Computed values

* cesium silver antimony bromide double perovskite: DFT-r2SCAN lattice constant a 11.23 Å, crystal density 4.570 g/cm3, mean nearest-neighbor separation 3.037 Å, shortest Ag–neighbor distance in the first coordination shell 2.814 Å, largest Ag–ligand distance in the first coordination shell 2.814 Å [experimental value: a = 11.158 Å (single crystal, single-crystal X-ray diffraction)]
* ordered Zr0.25Ti0.75Si in #6, at 4 GPa: DFT-r2SCAN lattice constant a 5.047 Å, cell parameter along the b axis 3.647 Å, c 6.586 Å, crystal density 4.755 g/cm3, mean nearest-neighbor separation 2.487 Å, shortest Ti–neighbor distance in the first coordination shell 2.545 Å
* CGeSi2 in #156: DFT-PBEsol lattice constant a 3.379 Å, c 18.05 Å, crystal density 3.933 g/cm3, mean nearest-neighbor separation 2.052 Å, shortest C–neighbor distance in the first coordination shell 1.893 Å, largest C–ligand distance in the first coordination shell 2.025 Å
* Al2PAs in R3m, at 0.5 GPa: DFT-PBE lattice constant a 3.963 Å, c 19.42 Å, crystal density 3.015 g/cm3, mean nearest-neighbor separation 2.404 Å, shortest P–neighbor distance in the first coordination shell 2.381 Å, largest P–ligand distance in the first coordination shell 2.409 Å
* Mo2Ni9Ti in #160, +0.5% uniaxial strain along [0001]: DFT-PBEsol lattice constant a 5.009 Å, c 18.97 Å, crystal density 9.281 g/cm3, mean nearest-neighbor separation 2.485 Å, shortest Ni–neighbor distance in the first coordination shell 2.453 Å, largest Ni–ligand distance in the first coordination shell 2.644 Å
* Al3NiPt in #156, -0.5% biaxial strain in the (11-20) plane: DFT-PBEsol lattice constant a 4.097 Å, c 5.015 Å, crystal density 7.591 g/cm3, mean nearest-neighbor separation 2.460 Å, shortest Pt–neighbor distance in the first coordination shell 2.488 Å, largest Pt–ligand distance in the first coordination shell 2.831 Å
* Al3Co3Si4 in #229: DFT-PBE lattice constant a 8.102 Å
* Cs2MnNiI6 in P-3m1: DFT-PBE lattice constant a 8.281 Å, c 6.880 Å, crystal density 4.637 g/cm3, mean nearest-neighbor separation 3.072 Å, shortest Mn–neighbor distance in the first coordination shell 2.881 Å, largest Mn–ligand distance in the first coordination shell 2.881 Å
* Mn2O15Sr3Ti4 in #12: PBE+U lattice constant a 16.67 Å, cell parameter along the b axis 3.855 Å, c 9.487 Å, conventional-cell β 102.5 °
* AlBi2LiPb in #47, +1.2% biaxial strain in the (001) plane: DFT (LDA) lattice constant a 3.473 Å, cell parameter along the b axis 4.730 Å, c 9.183 Å, crystal density 7.254 g/cm3, mean nearest-neighbor separation 2.880 Å, shortest Pb–neighbor distance in the first coordination shell 2.934 Å
* Mg3Ag4In in R-3m, +0.5% biaxial strain in the (0001) plane: DFT-r2SCAN lattice constant a 4.717 Å, c 23.00 Å, crystal density 6.959 g/cm3, mean nearest-neighbor separation 2.836 Å, shortest In–neighbor distance in the first coordination shell 2.901 Å, largest In–ligand distance in the first coordination shell 2.917 Å
* PdSi4TaTi2 in #47: DFT-PBEsol lattice constant a 3.663 Å, cell parameter along the b axis 4.363 Å, c 7.221 Å, crystal density 7.130 g/cm3, mean nearest-neighbor separation 2.555 Å
* As2Ca2OSr2 in #35, -1% biaxial strain in the (100) plane: DFT-r2SCAN lattice constant a 6.676 Å, cell parameter along the b axis 15.75 Å, c 6.615 Å, crystal density 4.023 g/cm3, mean nearest-neighbor separation 2.632 Å, shortest Sr–neighbor distance in the first coordination shell 2.416 Å
* CdPbSe2 in #160, at 2 GPa: DFT-PBEsol lattice constant a 4.246 Å, c 24.08 Å, crystal density 6.328 g/cm3, mean nearest-neighbor separation 2.670 Å, shortest Se–neighbor distance in the first coordination shell 2.597 Å, largest Se–ligand distance in the first coordination shell 2.835 Å
* CuLiS in #194, +2% biaxial strain in the (0001) plane: DFT-PBE lattice constant a 3.956 Å, c 6.853 Å, crystal density 3.667 g/cm3, mean nearest-neighbor separation 2.474 Å, shortest S–neighbor distance in the first coordination shell 2.284 Å, largest S–ligand distance in the first coordination shell 2.284 Å
* MoN2Zr in #187: DFT-PBEsol lattice constant a 2.940 Å, c 5.827 Å, crystal density 8.191 g/cm3, mean nearest-neighbor separation 2.192 Å
* GaIn2P3 in #44: DFT-PBEsol lattice constant a 4.042 Å, cell parameter along the b axis 12.15 Å, c 5.743 Å, crystal density 4.620 g/cm3, mean nearest-neighbor separation 2.420 Å
* In2Al4NP5 in Cm, -0.75% uniaxial strain along [100]: DFT-r2SCAN lattice constant a 19.94 Å, cell parameter along the b axis 3.837 Å, c 6.655 Å, crystal density 3.487 g/cm3, mean nearest-neighbor separation 2.251 Å, shortest In–neighbor distance in the first coordination shell 2.227 Å
* K3S2O in P3: DFT-PBE lattice constant a 8.255 Å, c 5.534 Å, crystal density 2.008 g/cm3, mean nearest-neighbor separation 2.293 Å, shortest K–neighbor distance in the first coordination shell 2.689 Å, largest K–ligand distance in the first coordination shell 2.781 Å
* heptascandium decachloride (Sc7Cl10) in #12, -0.5% biaxial strain in the (001) plane: DFT-PBEsol lattice constant a 18.69 Å, cell parameter along the b axis 3.481 Å, c 12.25 Å, crystal density 2.791 g/cm3, mean nearest-neighbor separation 2.502 Å, shortest Sc–neighbor distance in the first coordination shell 2.421 Å [experimental value: Sc7Cl10 (C2/m): a = 18.62, b = 3.537, c = 12.25 Å (single crystal, single-crystal X-ray diffraction, on the paper's own axes)]
* ordered Ga1.5Al0.5O3 in #146, +1.5% biaxial strain in the (0001) plane: DFT-PBE lattice constant a 5.076 Å, c 13.38 Å, crystal density 5.543 g/cm3, mean nearest-neighbor separation 1.944 Å, shortest O–neighbor distance in the first coordination shell 1.915 Å, largest O–ligand distance in the first coordination shell 2.141 Å
* Cd3SSe2 in #146: DFT-r2SCAN lattice constant a 7.418 Å, c 20.95 Å, crystal density 5.263 g/cm3, mean nearest-neighbor separation 2.593 Å, shortest Se–neighbor distance in the first coordination shell 2.638 Å, largest Se–ligand distance in the first coordination shell 2.669 Å
* Al2B4N5P in P3m1: r²SCAN+D3(BJ) lattice constant a 2.858 Å, c 20.57 Å, crystal density 2.261 g/cm3, mean nearest-neighbor separation 1.660 Å, shortest Al–neighbor distance in the first coordination shell 1.651 Å, largest Al–ligand distance in the first coordination shell 1.652 Å
* Ge6Ta2W in #21, -4.5% uniaxial strain along [100]: DFT-PBE lattice constant a 4.735 Å, cell parameter along the b axis 8.768 Å, c 6.805 Å, crystal density 11.54 g/cm3, mean nearest-neighbor separation 2.653 Å, shortest W–neighbor distance in the first coordination shell 2.650 Å